Calculated properties

Cu2SnSb (No. 38) / mBEEF (remark: doubtful) / near-Fermi-level density of states (DOS, window half-width ≈ 0.4 eV): 0.410 states/eV per atom
HgHfN2 (No. 156) / PBEsol / electron effective mass: 0.11 m_0
Lu2Pd3ZnSi4 (No. 115) / PBEsol / lowest Γ-point phonon frequency excluding acoustic modes (imaginary reported as negative): 68.97 cm^-1
SrPtSn3 (No. 107) / LAK / cell volume per atom: 27.5 Å³ per atom
magnesium selenide (No. 217) / evGW0@r2SCAN / computed direct band gap: 5.116 eV / median photon energy of the optical transitions: 8.501 eV; vs measured: MgSe (zinc blende, F-43m): band gap 4.05 eV (300 K)
Te3As4 (No. 166), (0001) biaxial strain, ε = -1.2% / r2SCAN+D3(BJ) / lattice strain perpendicular to the (0001) planes: 1.927 %
Sc2CdGeO5 (No. 156) / rev-vdW-DF2 / direction-averaged hole mass mh (harmonic mean): 2.044 m_0 / median photon energy of the optical transitions: 5.697 eV
SnTe (Pm-3m), at 8 GPa / PBEsol / cell volume per atom: 24.5 Å³ per atom; vs measured: SnTe (Fm-3m) at ambient pressure: volume 31.11 Å³/atom (diffraction)
Zn2InAl3O8 (Cm) / MACE-MPA-0 (machine-learned potential) / Voigt–Reuss–Hill shear modulus: 70.89 GPa / E_VRH: 187.7 GPa / νH: 0.324 / longitudinal acoustic velocity (polycrystalline average): 7.381 km s⁻¹ / polycrystalline shear wave velocity: 3.770 km s⁻¹ / Debye temperature from elastic wave velocities: 568.7 K
Lu3Ru2Al (No. 123), (001) biaxial strain, ε = -1.2% / mBEEF / near-Fermi-level density of states (DOS, window half-width ≈ 0.2 eV): 0.521 states/eV per atom
Pt3Mn4 (No. 146) / PBEsol (remark: not the ground state; doubtful: the cells may be in different spin or electronic states, so their differences needn't come from the stated change) / lattice constant a: 7.178 Å / unit cell dimension c: 6.670 Å / density ρ: 13.48 g cm⁻³ / mean nearest-neighbour (NN) spacing: 2.663 Å / minimum first-shell distance around Pt: 2.652 Å / largest Pt–ligand distance in the first coordination shell: 2.787 Å
Sn4HgSeTe4 (No. 107) / r2SCAN+rVV10 / formation enthalpy: -0.27 eV atom⁻¹
MnPdSeS3 (No. 8) / PBEsol+DMFT / maximum long-time d-shell magnetic moment in the paramagnetic phase: 3.155 μB / max. instantaneous d moment: 3.401 μB
PuRuB4 (No. 65), +2% uniaxial strain parallel to [010] / PBEsol (remark: not the ground state) / cell volume per atom: 10.0 Å³ per atom
CaPbTl2Se2Br2 (No. 160) / rev-vdW-DF2 / cell volume per atom: 32.0 Å³ per atom
PdNi3 (No. 12), non-spin-polarized / PBEsol+SOC (remark: doubtful: the average over energy may be far from the value at the Fermi level itself, and can even change the other way) / near-Fermi-level density of states (DOS, window half-width ≈ 0.2 eV): 2.908 states/eV per atom
NaV2S2O (No. 123) / r2SCAN / formation enthalpy: -1.67 eV atom⁻¹
ZnSbAs (No. 156), (0001) biaxial strain, ε = -3% / HSE06 / computed VBM–CBM gap: 0.00 eV
CoAg2Sn4 (No. 12), constrained to the PdAg2Sn4 lattice / r2SCAN+rVV10 / near-Fermi-level density of states (DOS, window half-width ≈ 0.2 eV): 0.334 states/eV per atom
zinc-blende beryllium sulphide, +2% biaxial strain in (001), no Poisson relaxation / SevenNet-l3i5 (machine-learned potential) / ΔE vs. the undeformed cell: 7.286 meV/atom / average of the two in-plane principal stresses (tension taken as positive): 3.928 GPa
cadmium tin diarsenide (No. 31) / r2SCAN / computed VBM–CBM gap: 0.00 eV; vs measured: CdSnAs2 (chalcopyrite, I-42d): band gap 0.26 eV (0 K)
Fe3Ge (Pm-3m), -1% uniaxial strain along [001] / SCAN+rVV10 / near-Fermi-level density of states (DOS, window half-width ≈ 0.2 eV): 0.432 states/eV per atom / ⟨vF⟩: 4.938 10⁵ m/s / spin polarization ratio near the Fermi energy: 11.81 % / largest atomic spin magnetic moment: 2.624 μB / ΔE vs. the undeformed cell: 0.477 meV/atom / uniaxial stress (+ tensile, − compressive): -1.865 GPa; vs measured: unstrained Fe3Ge (Pm-3m): ordered moment 2.2 μB (for Fe, by magnetisation measurements)
Cu3AgIn5 (No. 119), strained +3% in shear between [001] and [100] / r2SCAN / computed VBM–CBM gap: 0.00 eV
YCr2AlO6 (R3) / MACE-MPA-0+D3(BJ) (machine-learned potential) / Voigt–Reuss–Hill shear modulus: 84.94 GPa / E_VRH: 223.0 GPa / elastic stiffness constant C11: 325.7 GPa / elastic stiffness constant C12: 166.9 GPa / elastic stiffness constant C13: 132.0 GPa / elastic stiffness constant C33: 283.0 GPa
RuIrNi2Al4 (Pmm2) / BLYP / near-Fermi-level density of states (DOS, window half-width ≈ 0.2 eV): 0.475 states/eV per atom
Hf6GaN (R-3) / PBEsol / near-Fermi-level density of states (DOS, window half-width ≈ 0.2 eV): 0.796 states/eV per atom
Ta4Re3 (No. 139) / PBEsol / near-Fermi-level density of states (DOS, window half-width ≈ 0.2 eV): 0.214 states/eV per atom
Pt4Ni5 (No. 139), (001) biaxial strain, ε = +0.8% / BEEF-vdW / total magnetic moment per atom: 0.52 μB per atom
Rh2CoBi (No. 139), 120° spiral spin structure / LDA / total magnetic moment per atom: 0.00 μB per atom
Co8BC3 (C2/m), no spin / HSE06 / computed VBM–CBM gap: 0.00 eV
aluminium (No. 166) / HSE12s / computed VBM–CBM gap: 0.00 eV; vs measured: Al (phase not stated): band gap 0 eV (a metal, no gap)
La2Pd4Pt2Al (C2/m) / PET-OMat-S (machine-learned potential) / Voigt–Reuss–Hill shear modulus: 38.92 GPa / E_VRH: 105.1 GPa / νH: 0.350 / longitudinal acoustic velocity (polycrystalline average): 3.974 km s⁻¹ / polycrystalline shear wave velocity: 1.911 km s⁻¹ / Debye temperature from elastic wave velocities: 238.1 K